DFT results

At the HSE06 level, a sheet of WS2 shows a CBM depth below vacuum of 3.53 eV.
At the PBEsol level, a sheet of CrAlBr6 shows a nearest-neighbor distance averaged over all atoms of 2.486 angstrom, a vertical height h between the lowest and highest atoms of 2.862 angstrom, a lattice parameter a of 6.321 angstrom and a mean bond length between the Al site and its 6 nearest neighbours of 2.495 angstrom.
According to r²SCAN, orthorhombic Ba3HfTi2O9 in Amm2 (-2.4% uniaxial deformation along [001]) (remark: doubtful) has a hole eff. mass (directional harmonic avg.) of 1.312 m_0.
At the PBE level, a sheet of Mn2Cl3Br3 shows a magnetization M of 1.00 μB/atom.
According to MACE-MPA-0 (machine-learned potential), trigonal NbMoCN in P3m1 has a V/N of 10.8 A^3/atom.
According to PBEsol, a sheet of PbSe (on the lattice of SnSe) has a CBM depth below vacuum of 3.15 eV.
At the PBEsol level, cubic SrTiO3 in Pm-3m (under biaxial strain of -0.75% in the (111) plane) shows a lowest optical phonon frequency at Γ (imaginary shown as negative) of -43.84 cm^-1 and a mean clamped-ion dielectric constant of 6.343. Experimentally, unstrained SrTiO3 (Pm-3m) has an electronic permittivity of 6.1 (from refractive index squared).
According to PBEsol, tetragonal NbAs in I41md has an E_form of -0.75 eV/atom.
According to MACE-MPA-0 (machine-learned potential), rhombohedral Hg2BiBr in R-3m has a V/N of 30.8 A^3/atom.
According to PET-OMat-S (machine-learned potential), trigonal HgCd2S2Se in P3m1 has a lowest optical phonon frequency at Γ (imaginary shown as negative) of 27.07 cm^-1.
According to LDA, monoclinic PbTeO3 in P21/m (-2% uniaxial deformation along [010]) has a calculated E_g^dir of 2.455 eV.
At the PW91 level, monoclinic MgZn3Cd2O6 in Cm shows a V/N of 13.7 A^3/atom.
According to PBEsol+D3(BJ), Janus SnSSe in P3m1 (+1% biaxial strain in the (0001) plane, other dimensions held) has a hole eff. mass (directional harmonic avg.) of 0.538 m_0, an elastic strain energy of 1.957 meV/atom and a mean in-plane stress (negative in compression) of 1.566 GPa.
According to PBE, trigonal GaAlN2 in P3m1 (ordered, space group P3m1, 25% unlike pairs) has a lattice parameter a of 3.173 angstrom, a unit cell dimension c of 10.28 angstrom, a crystallographic density D_x of 4.624 g/cm^3 and a nearest-neighbor distance averaged over all atoms of 1.925 angstrom.
At the PBEsol level, tetragonal NaZnP in P4/nmm (-1.5% uniaxial deformation along [001]) (remark: doubtful) shows a total (electronic + ionic) dielectric constant of 17.1.
At the vdW-DF-C09 level, W3NbS4Te4 in Pm shows an electronic density of states near the Fermi level (within about 0.4 eV) of 0.356 states/eV per atom.
At the mBJ level, monoclinic Sn2GeSiO8 in C2 (-3% uniaxial deformation along [100]) shows a calculated E_g^dir of 4.731 eV.
According to rSCAN, hexagonal AlB2 in P6/mmm has an electronic density of states near the Fermi level (within about 0.2 eV) of 0.117 states/eV per atom.
At the RPBE level, tetragonal GaSb in I-4m2 (under uniaxial strain of -2.25% in the [110] direction, other dimensions fixed) (remark: doubtful) shows an elastic strain energy of 4.012 meV/atom.
According to MACE-MPA-0 (machine-learned potential), hexagonal Zr3Co3Ge2Si in P-6 has an elastic modulus C44 of 125.0 GPa.
At the PBE level, cubic TaC in F-43m ([001]–[110] shear strain: +4.5%) shows an electronic density of states near the Fermi level (within about 0.2 eV) of 0.373 states/eV per atom, a mean Fermi velocity ⟨v_F⟩ of 6.726 10⁵ m/s, an elastic strain energy of 7.725 meV/atom and a τ of 3.819 GPa.
At the RPBE level, trigonal Cd3BeS2Se2 in P3m1 shows a calculated energy gap of 1.19 eV.
According to PBEsol, monoclinic VPt2Se4Te2 in C2/m has a calculated energy gap of 0.00 eV.
According to PBE0, CaO has a calculated E_g^dir of 6.827 eV. Experimentally, CaO (Fm-3m) has a smallest direct gap of 7.08 eV (assigned to Γ though others put the least direct gap at X, at an unstated temperature).
At the r²SCAN level, I2O5 in P21/c (+3% biaxial strain in the (010) plane) shows a conduction-band effective mass of 0.90 m_0.
According to HSE06@PBE, Al3InP4 in P-43m (+1% biaxial strain in the (001) plane, other dimensions held) has a calculated E_g^dir of 2.374 eV.
At the MACE-MPA-0 (machine-learned potential) level, hexagonal Hf4Al3C6 in P63/mmc shows an E_form of -0.71 eV/atom.
According to PBEsol, tetragonal RhCoAl2 in P4/mmm has a V/N of 12.3 A^3/atom.
According to PBEsol, monoclinic Y2ScInN4 in P2/m has a distance from indium to the closest atom in its first coordination shell of 2.342 angstrom and a distance from indium to the furthest atom in its first coordination sphere of 2.412 angstrom.
At the PET-OMat-S (machine-learned potential) level, tetragonal NbNi2Zn in P4/mmm shows an elastic modulus C44 of 107.8 GPa, a Poisson's ratio (Voigt–Reuss–Hill average) of 0.314, a v_L (polycrystal) of 5.488 km/s, a transverse wave speed c_T in a polycrystalline solid of 2.859 km/s and a θ_D from the mean sound velocity of 402.8 K.
According to PBEsol, monoclinic SnSi4Ge5 in Cm (+2.4% uniaxial deformation along [001]) has an elastic strain energy of 5.723 meV/atom and a σ_uniaxial (tensile > 0) of 3.403 GPa.
At the PBE level, rhombohedral MgIrP2 in R3m (at a pressure of 3 GPa) shows a relative change in volume ΔV/V_0 of -3.183 %.